La4O4Se3 (Amm2): theory against experiment

### Volume
| source | value | notes |
|---|---|---|
| r²SCANh | 21.13 Å³/atom | calculated |
| r²SCAN+rVV10 | 20.9 Å³/atom | calculated |
| PBE | 21.35 Å³/atom | calculated |
| PBEsol0 | 20.45 Å³/atom | calculated |
| HSE06+D3 | 20.18 Å³/atom | calculated |
| AM05 | 20.53 Å³/atom | calculated |
| MACE-MPA-0 (machine-learned potential) | 21.08 Å³/atom | calculated |
| HSEsol | 20.47 Å³/atom | calculated |
| r²SCAN | 21.19 Å³/atom | calculated |
| OFR2 | 20.47 Å³/atom | calculated |
| PBEsol | 20.4 Å³/atom | calculated |
| optB86b-vdW | 20.82 Å³/atom | calculated |
| LDA | 19.95 Å³/atom | calculated |
| HSE06 | 21.05 Å³/atom | calculated |
| experiment | 21.02 Å³/atom | 298 K, diffraction |
| experiment | 21.19 Å³/atom | diffraction |

### Density
| source | value | notes |
|---|---|---|
| r²SCANh | 6.12 g/cm³ | calculated |
| PBEsol | 6.337 g/cm³ | calculated |
| optB86b-vdW | 6.21 g/cm³ | calculated |
| HSE06+D3 | 6.41 g/cm³ | calculated |
| PBE | 6.05 g/cm³ | calculated |
| HSE06 | 6.14 g/cm³ | calculated |
| HSEsol | 6.32 g/cm³ | calculated |
| r²SCAN | 6.1 g/cm³ | calculated |
| r²SCAN+rVV10 | 6.19 g/cm³ | calculated |
| experiment | 6.1 g/cm³ | single crystal, X-ray diffraction |
| experiment | 6.19 g/cm³ | single crystal, directly measured density |
| experiment | 6.18 g/cm³ | X-ray density |

### Band gap
| source | value | notes |
|---|---|---|
| OFR2 | 1.35 eV | calculated |
| QSGW | 3.22 eV | calculated |
| G0W0 with spin-orbit coupling | 2.54 eV | calculated |
| r²SCANh | 2.43 eV | calculated |
| PBEsol | 1.15 eV | calculated |
| HISS | 2.35 eV | calculated |
| PBE | 1.45 eV | calculated |
| r²SCAN | 1.82 eV | calculated |
| r²SCAN+D3(BJ)-ATM | 1.64 eV | calculated |
| an optimally tuned hybrid with spin-orbit coupling | 2.54 eV | calculated |
| LDA | 1.12 eV | calculated |
| evGW0 | 2.87 eV | calculated |
| r²SCAN+rVV10 | 1.78 eV | calculated |
| HSE06 | 2.23 eV | calculated |
| experiment | 1.9 eV | powder, diffuse reflectance |
| experiment | 1.89 eV | diffuse reflectance |